First-principles data

## Cd1 Hg2 Mg1 Se4 in I-42m, tetragonal
SG4 results
remark: doubtful: the gap is so narrow that the bands may be inverted
hole effective mass (harmonic mean over directions): 0.073 m_0

## Cd2 Ti1 Zn1 in P4/mmm, tetragonal
DFT (PBEsol) results
electronic DOS in a window of about ±0.2 eV centered on the Fermi energy: 0.887 states/eV per atom
average Fermi velocity: 3.292 10⁵ m/s
Poisson's ratio (Hill): 0.330

## magnesium carbodiimide in R-3m, rhombohedral, -3% uniaxial strain along [0001], other dimensions held
r2SCAN+rVV10 results
calculated minimum direct band gap: 5.090 eV

## C3H9ClSi in P21/m, +1% biaxial strain in the (100) plane
HSE06+BSE results
lowest direct exciton binding energy: 1.615 eV
first bright exciton energy E_X: 5.608 eV
n(589 nm) with excitonic effects: 1.689

## C1 N2 O1 Te2 in P2_12_12_1, orthorhombic
HSE06+D3(BJ) results
calculated minimum direct band gap: 1.153 eV
median optical excitation energy: 3.873 eV

## PbZrN2 in R-3m
SevenNet-0 (machine-learned potential) results
enthalpy of formation: -0.57 eV per atom

## TaRu2RhAl2 in P4mm
hybrid DFT (HSE06) results
calculated energy band gap: 0.00 eV

## C4 N5 S3 in P-1, triclinic, at 2 GPa
rVV10 results
volume per atom: 12.5 Å³/atom
expt.: C4 N5 S3 (P-1) at ambient pressure: volume = 13.91 Å³/atom (293 K, diffraction)

## Au1 Ca1 Cu1 La1 in F-43m, cubic
HSEsol results
calculated energy band gap: 0.00 eV

## zirconium triselenide in Cmcm, orthorhombic, at 3 GPa
SCAN+rVV10 results
calculated minimum direct band gap: 0.529 eV

## C2 F6 Hg2 O6 S2 in P-1, triclinic, at 3 GPa
SevenNet-0+D3(BJ) (machine-learned potential) results
frequency of the lowest Γ-point optical mode (negative values denote imaginary frequencies): 28.65 cm-1

## Ag1 Al1 Sc4 Zn2 in C2/m, monoclinic, R-3m order
PET-MAD-S 1.6 (machine-learned potential) results
volume per atom: 19.2 Å³/atom

## Co6 Nb1 Ni5 in Cmmm, orthorhombic
SevenNet-l3i5 (machine-learned potential) results
frequency of the lowest Γ-point optical mode (negative values denote imaginary frequencies): -96.61 cm-1

## Ca1 Mg1 Mo2 N6 in P1, triclinic, +2% biaxial strain in the (010) plane
DFT (PBEsol) results
remark: doubtful: it relaxed to a cell whose proportions differ from the given one's by over 8%
electron effective mass m*: 0.75 m_0

## Cl6 Na2 Os1 in R-3, rhombohedral
hybrid DFT (HSE06) results
highest spin magnetic moment among all atomic sites: 1.622 Bohr magnetons

## Ca1 Fe1 Pd1 Si2 in I-4m2, tetragonal
DFT (PBEsol) results
volume per atom: 15.8 Å³/atom

## Al4 In1 P1 Sb4 in I-4, tetragonal, at 1 GPa
GW (G0W0 from HSE06) results
calculated minimum direct band gap: 2.150 eV

## As2 Hf1 Mn2 in I4/mmm, tetragonal, +1% biaxial strain in the (110) plane
PBEsol+DMFT results
calculated energy band gap: 0.00 eV

## Al1 Fe6 Si1 in R-3m, rhombohedral
DFT (r2SCAN) results
volume per atom: 11.6 Å³/atom

## Mo3Se4 in R-3m
r2SCAN+rVV10 results
remark: not the ground state
magnetic moment per atom: 1.14 Bohr magnetons per atom

## As1 B4 Mo10 P1 in I422, tetragonal
hybrid DFT (HSE06) results
electronic DOS in a window of about ±0.4 eV centered on the Fermi energy: 0.518 states/eV per atom

## Al2 Ge1 Mg1 O6 in P-3m1, trigonal, -1.6% biaxial strain in the (0001) plane
rev-vdW-DF2 results
total energy per atom referenced to zero strain: 6.784 meV per atom
mean biaxial stress (tension positive): -6.461 GPa

## Ti2Cr2AlC3 MAX phase
MACE-MPA-0 (machine-learned potential) results
enthalpy of formation: -0.55 eV per atom

## Pt1 Se1 Te1 in P-3m1, trigonal
r2SCAN+rVV10 results
enthalpy of formation: -0.41 eV per atom

## MnNi2 in P21/m, -1.5% uniaxial strain along [100]
HSE12s results
calculated energy band gap: 0.00 eV

## Be1 Na2 P2 Pb1 in P3m1, trigonal, -1% biaxial strain in the (0001) plane
hybrid DFT (HSE06) results
ε_zz (z normal to the (0001) plane): 0.358 %

## Ba1 La1 O8 P2 in P-3m1, trigonal
MACE-MPA-0 (machine-learned potential) results
enthalpy of formation: -2.85 eV per atom

## In1 Ni4 in Imma, orthorhombic
hybrid DFT (HSE06) results
calculated energy band gap: 0.00 eV

## C2 F2 O4 Xe1 in C2/m, monoclinic, at 0.5 GPa
r2SCAN+D3(BJ) results
remark: without LO-TO splitting
top zone-centre optical mode: 2382 cm-1

## Se1 Te2 in R3m, rhombohedral, at 1 GPa
HSE06+D3 results
volume per atom: 29.4 Å³/atom

## MnIr2Al3 in P4/mmm, -3.6% biaxial strain in the (110) plane
DFT (PBEsol) results
electronic DOS in a window of about ±0.2 eV centered on the Fermi energy: 0.424 states/eV per atom
spin polarisation in the vicinity of the Fermi level: -68.33 %
highest spin magnetic moment among all atomic sites: 1.388 Bohr magnetons
total energy per atom referenced to zero strain: 48.08 meV per atom
mean biaxial stress (tension positive): -17.93 GPa

## Cs4 S3 Se2 Te1 in Cc, monoclinic, P1 order with 62% unlike pairs
PET-MAD-S 1.6 (machine-learned potential) results
θ_D^el: 126.5 K